DFT results

CoFe in C2/m; SevenNet-0 (machine-learned potential); mean atomic volume: 11.5 Å³/atom [measured: CoFe (Pm-3m): volume = 11.66 Å³/atom (diffraction)]
RbTlSnF6 in P3m1, lattice fixed to that of CsTlSnF6; DFT-PBEsol; electron band mass: 1.22 mₑ
W2Mo2Ru3Rh in Pm, uniaxial [100] strain of -2.4%; PET-OMat-S (machine-learned potential); mean atomic volume: 14.8 Å³/atom
YScN2 in C2/m; DFT-PBE; heat of formation: -2.00 eV/atom
RbScO2 in P63/mmc, -4.5% biaxial strain in the (0001) plane, other dimensions held; DFT (r2SCAN); electron band mass: 0.59 mₑ
FeCoPt in I4mm; MACE-MPA-0 (machine-learned potential); mean atomic volume: 13.1 Å³/atom
LaOH in Fddd, at 3 GPa; DFT-PBE; electron band mass: 0.56 mₑ
Mo4S3Se3Te2 in Pm, -2% biaxial strain in the (001) plane; PBE+D3(BJ); strain energy per atom: 11.61 meV per atom; direction-averaged in-plane stress σip (positive for tension): -4.705 GPa
BaCd2P2 in P-3m1, -0.8% biaxial strain in the (0001) plane; hybrid DFT (HSE06); calculated Eg (direct): 1.236 eV [measured: unstrained BaCd2P2 (P-3m1): band gap = 1.46 eV (powder, photoluminescence)]
YBi2O4Cl in P4/mmm; DFT (r2SCAN); incompressibility: 78 GPa
TaNb5N6 in Pmm2, uniaxial [100] strain of -1%; MACE-MPA-0 (machine-learned potential); strain energy per atom: 1.771 meV per atom; σ (uniaxial, tension positive): -5.190 GPa
Ba2CaTi3O9 in Cmm2; PBE+U; mean atomic volume: 12.9 Å³/atom
VWSi4 in C2/m; WC (remark: doubtful: it includes the strain energy of another functional's geometry); heat of formation: -0.46 eV/atom
Sr2TiSnO6 in Fm-3m, biaxially strained by +1% in the (001) plane; optB88-vdW; calculated Eg (direct): 3.116 eV
ZnTlGaO4 in R3m; SevenNet-l3i5+D3(BJ) (machine-learned potential); second-order elastic constant C44: 44.41 GPa; Hill-averaged Poisson ratio: 0.369; longitudinal wave velocity of the polycrystalline aggregate: 5.177 km s⁻¹; transverse acoustic velocity vT in polycrystalline form: 2.359 km s⁻¹; θD from elastic constants: 340.4 K
NbMoSn2S8 in Pmm2, (010) biaxial strain, ε∥ = +2.25%, ε⊥ = 0; PBE+D3(BJ); calculated band gap: 0.00 eV
NiPt3Pd2Au2 in Fmm2, biaxially strained by +2.25% in the (010) plane; AM05; near-Fermi-level density of states (DOS, window half-width ≈ 0.2 eV): 1.524 states/eV per atom; electron spin polarization in an energy window around EF: -44.74 %; maximum atom-resolved spin moment: 0.827 μB
NaMnP in P4/nmm, biaxially strained by -0.5% in the (100) plane; SevenNet-0 (machine-learned potential); strain energy per atom: 0.210 meV per atom; direction-averaged in-plane stress σip (positive for tension): -0.402 GPa
MnP-type PtGe in Pnma; DFT (r2SCAN); near-Fermi-level density of states (DOS, window half-width ≈ 0.2 eV): 0.218 states/eV per atom
Mn5CdS in P4/mmm, lattice fixed to that of Mn5CdSe; DFT (r2SCAN); magnetic moment: 0.00 μ_B/atom
wurtzite InN in P63mc; DFT-PBE; mean atomic volume: 16.5 Å³/atom [measured: volume = 15.39 Å³/atom (diffraction)]
CuFeF4 in Cmmm; DFT-PBE; mean atomic volume: 12.5 Å³/atom
CuGeSTe in R3m; PET-OMat-S (machine-learned potential); heat of formation: -0.04 eV/atom
WPt in Pmma, biaxially strained by -1% in the (100) plane; DFT (r2SCAN); cell length a: 4.517 Å; lattice parameter b: 2.714 Å; lattice parameter c: 4.924 Å; density ρ: 20.84 g/cm3; average distance from each atom to its closest neighbor: 2.714 Å; distance from platinum to the closest atom in its first coordination shell: 2.714 Å
InGa3N2As2 in Pm, +2.25% biaxial strain in the (001) plane; MS2; calculated band gap: 0.00 eV
Sn4SSeTe2 in Pmm2; PET-MAD-S 1.6 (machine-learned potential) (remark: without LO-TO splitting); ω_max(Γ): 183 cm^-1
15R-SiC; WC; hole eff. mass (directional harmonic avg.): 0.624 mₑ [measured: SiC (phase not stated): hole mass = 1 m_e (mean value)]
K2MnPI in Ima2; DFT-PBE (remark: not the ground state); cell length a: 6.696 Å; lattice parameter b: 7.611 Å; lattice parameter c: 13.53 Å; density ρ: 2.803 g/cm3; average distance from each atom to its closest neighbor: 2.917 Å; distance from phosphorus to the closest atom in its first coordination shell: 2.365 Å
InAl5N3P3 in P3m1; hybrid DFT (HSE06); calculated band gap: 0.00 eV
IrCuAl6 in P-6m2, 3 GPa; RPBE; near-Fermi-level density of states (DOS, window half-width ≈ 0.2 eV): 0.328 states/eV per atom
W2MoO9 in Cmmm, uniaxial [010] strain of +0.75%; DFT-PBE; strain energy per atom: 0.794 meV per atom; σ (uniaxial, tension positive): 2.498 GPa
HfTaN2 in P-6m2; TPSS (remark: doubtful: it includes the strain energy of another functional's geometry); heat of formation: -1.45 eV/atom